compound  space group  case  observed  functional  remark  result
Zr4VN5  R-3m  -  -  PBEsol  -  formation energy -1.77 eV per atom
ordered Al0.5Ga0.5Te  #8  +3% biaxial strain in (001), no Poisson relaxation  -  LDA  -  hole effective mass (harmonic mean over directions) 0.245 m0
Nb3VO6  P6322  -  -  PBEsol  doubtful: the average over energy may be far from the value at the Fermi level itself, and can even change the other way  electronic density of states near the Fermi level (within about 0.4 eV) 0.230 states/eV per atom
ordered Zn0.5Hg0.5SiP2  #82  -  -  r2SCAN  doubtful: it includes the strain energy of another functional's geometry  formation energy -0.25 eV per atom
Hf2ZrBaO7  #5  -  -  LDA  -  computed lowest direct band-gap energy E_dir 3.530 eV
Cu2YbLiP2  #164  -  -  LDA  -  V/N 13.8 Å³/atom
FeRhNi4  Amm2  +1% biaxial strain in the (001) plane  -  PET-OMat-S (machine-learned potential)  -  V/N 11.7 Å³/atom
wurtzite cadmium monosulfide  #186  -  volume 25.12 Å³/atom (diffraction)  optB86b-vdW  -  V/N 25.5 Å³/atom
Pb3BaS4  #123  -  -  PBEsol  -  formation energy -0.94 eV per atom
GaCuCl4  #82  -  -  WC  without LO-TO splitting  highest optical phonon frequency at Γ 353 cm-1
ZnCaAs  #12  -  -  PBEsol+D3  -  bulk modulus B0 64 GPa
plutonium(III) chloride  #194  -  -  PBEsol  -  net spin moment 1.25 μ_B/atom